Calculated properties

rhombohedral PbLi₆Sc [R3̄m] | PBE (remark: without LO-TO splitting) | highest phonon wavenumber at q = 0 (without LO–TO splitting): 364 cm^-1
CoCd5O6 [P3m1] | CHGNet 0.3.0 (machine-learned potential) (remark: without LO-TO splitting) | highest phonon wavenumber at q = 0 (without LO–TO splitting): 439 cm^-1
tetragonal IrPdGe [P4/nmm] | SevenNet-0 (machine-learned potential) (remark: without LO-TO splitting) | highest phonon wavenumber at q = 0 (without LO–TO splitting): 243 cm^-1
K3Cl2Br [P-3m1], -1% biaxial strain in the (0001) plane | PBE (remark: without LO-TO splitting) | highest phonon wavenumber at q = 0 (without LO–TO splitting): 126 cm^-1
trigonal ScAlN₂ [P3m1] | r2SCAN (remark: without LO-TO splitting) | highest phonon wavenumber at q = 0 (without LO–TO splitting): 771 cm^-1
Nb4AsP3 [C2] | SevenNet-0 (machine-learned potential) (remark: without LO-TO splitting) | highest phonon wavenumber at q = 0 (without LO–TO splitting): 333 cm^-1
triclinic PbSi₅ [P1̄] | PET-OMat-S (machine-learned potential) (remark: without LO-TO splitting) | highest phonon wavenumber at q = 0 (without LO–TO splitting): 489 cm^-1
trigonal Si₃Ge₂Sn [P3m1], biaxially strained by +3.6% in the (0001) plane, cell otherwise fixed | PET-OMat-S (machine-learned potential) (remark: without LO-TO splitting) | highest phonon wavenumber at q = 0 (without LO–TO splitting): 387 cm^-1
Ge3Si [C2/m], -1% biaxial strain in the (001) plane | Tersoff (force field) (remark: without LO-TO splitting) | highest phonon wavenumber at q = 0 (without LO–TO splitting): 505 cm^-1
WSe2, sheet, +1% biaxial strain in its plane | Stillinger-Weber (force field) (remark: without LO-TO splitting) | highest phonon wavenumber at q = 0 (without LO–TO splitting): 364 cm^-1
tetragonal NbP [I4₁md] | optB88-vdW (remark: without LO-TO splitting) | highest phonon wavenumber at q = 0 (without LO–TO splitting): 382 cm^-1 [observed: highest zone-centre phonon = 389.2 cm⁻¹ (non-centrosymmetric body-centred tetragonal (NbAs type), single crystal, 300 K, polarized micro-Raman)]
orthorhombic Na₂WO₄ [Cmcm] | r2SCAN (remark: without LO-TO splitting) | highest phonon wavenumber at q = 0 (without LO–TO splitting): 955 cm^-1 [observed: Na2WO4 (cubic spinel, Fd-3m): highest zone-centre phonon = 925 cm⁻¹ (powder, 300 K, Raman spectroscopy)]